Calculated properties

According to PBEsol, AuCuI₂ (#160) (remark: doubtful: the gap is so narrow that the bands may be inverted) has a hole eff. mass (directional harmonic avg.) of 0.147 m_0.

At the MACE-MPA-0 (machine-learned potential) level, AgCd (Pm-3m) shows a cell volume per atom of 19.4 A^3/atom. In experiments on it, the volume is 18.46 Å³/atom (diffraction).

According to r2SCAN, ordered W₀.₅Mo₀.₅N (#156) (remark: doubtful: it includes the strain energy of another functional's geometry) has an E_form of -0.40 eV/atom.

According to MACE-MPA-0 (machine-learned potential), gamma-La (pressurized to 4 GPa) has a cell volume per atom of 32.4 A^3/atom. In the lab, La (Fm-3m) at ambient pressure shows a volume of 37.30 Å³/atom (diffraction).

According to PBEsol, delta-HAlO₂ (#31) (remark: without LO-TO splitting) has a highest phonon wavenumber at q = 0 (without LO–TO splitting) of 1978 cm⁻¹. Experimentally, HAlO2 (boehmite, orthorhombic, Cmc21) has a highest zone-centre phonon of 3290 cm⁻¹ (powder, 300 K, FTIR).

At the TPSS level, HfVN2 (P-6) shows a calculated energy gap of 0.00 eV.

At the PBE level, BaTiO3 (Amm2) (-1.6% biaxial strain in the (001) plane) shows a strain energy of 6.821 meV per atom and an average in-plane stress (tensile positive) of -5.216 GPa.

According to GW (G0W0 from PBE), Sc₂GeSiO₇ (#8) has a calculated energy gap of 7.07 eV.

At the PBE level, HfVO₄ (#123) (pressurized to 9 GPa) shows a calculated energy gap of 0.00 eV.

At the PBEsol level, FeCoB₂ (#31) shows a cell volume per atom of 7.7 A^3/atom.

According to PBEsol, TiMoCo₂Si₂ (#26) (pressurized to 8 GPa) has an a of 3.557 Å, a b lattice parameter of 6.810 Å, a lattice parameter c of 5.970 Å, a mass density of 7.301 g/cm^3, an average nearest-neighbor distance of 2.326 Å and a d_min(Mo–first shell) of 2.508 Å.

At the PBE level, TaW₂MoP₄ (#8) (remark: doubtful: it includes the strain energy of another functional's geometry) shows an E_form of -0.59 eV/atom.

At the LAK level, wurtzite InAs (P63mc) shows a cell volume per atom of 30.0 A^3/atom. Measurements on InAs (F-43m) find a volume of 27.79 Å³/atom (diffraction).

At the r2SCAN+D3(BJ) level, ordered Sb₂S₁.₅Se₁.₅ (#11) (+0.5% (001) biaxial strain) shows a cell volume per atom of 26.2 A^3/atom.

According to PBE, InGaAl₂P₃As (#38) (Amm2 atomic arrangement with 100% mixed pairs) has a cell volume per atom of 22.8 A^3/atom.

At the vdW-DF-cx level, Lu₃Sc₂N₅ (#166) (remark: doubtful: the gap is so narrow that the bands may be crossed or inverted) shows a calculated lowest direct bandgap of 0.806 eV.

At the PBE level, Al₈C₃Ge₃ (#12) (keeping the Al₈C₃Si₃ lattice) shows a calculated energy gap of 0.00 eV.

According to PBEsol, CsRbPtCl₆ (#216) (pressurized to 4 GPa) has a hole eff. mass (directional harmonic avg.) of 2.412 m_0.

At the PBEsol level, Sn₃Ge₄SeTe₆ (#8) (-2% (001) biaxial strain) shows a strain energy of 3.372 meV per atom and an average in-plane stress (tensile positive) of -0.974 GPa.

According to r2SCAN, BaSrHfSnO₆ (#47) (uniaxial strain ε = -0.8% along [010]) (remark: doubtful) has a hole eff. mass (directional harmonic avg.) of 1.201 m_0.

At the r2SCAN level, a sheet of GeInSbTe₄ (remark: doubtful) shows an ionization energy of 5.50 eV.

At the SevenNet-l3i5 (machine-learned potential) level, Ta₂CrC₃ (#12) shows an E_form of -0.33 eV/atom.

According to PBEsol, Sr₂CaHf₃O₉ (#123) (pressurized to 4.5 GPa) has an effective mass of electrons of 0.46 m_0.

According to PBEsol, Pt₄Bi₇Sb (#146) has a cell volume per atom of 25.0 A^3/atom.

According to AM05, spinel CdRh₂O₄ has a calculated energy gap of 0.74 eV.

According to EAM (force field), CoCu₃ (#139) has a bulk modulus B of 128 GPa.

According to PET-OMat-S (machine-learned potential), Fe₇Co₅Ni₂ (#10) has a cell volume per atom of 11.5 A^3/atom.

According to LDA, Li₃Cr₂Zn₃ (#99) has a net magnetic moment μ of 0.95 μB per atom.

At the PBE level, LaNbO₄ (#115) (remark: doubtful: it includes the strain energy of another functional's geometry) shows an E_form of -2.73 eV/atom.

At the rigid-ion Morse (force field) level, alpha-quartz SiO₂ (uniaxial strain ∥ [11̄00]: +3%, transverse dimensions constant) shows a lowest zone-center optical phonon frequency (negative if imaginary) of 150.5 cm⁻¹.

At the PBE level, ordered RuGe₀.₅Si₀.₅ (#4) shows an avg. 1NN shell distance (Ru site) of 2.696 Å.

At the HSE03 level, ScGe₂SbTe₅ (#156) (+0.75% (0001) biaxial strain) shows a calculated lowest direct bandgap of 0.580 eV.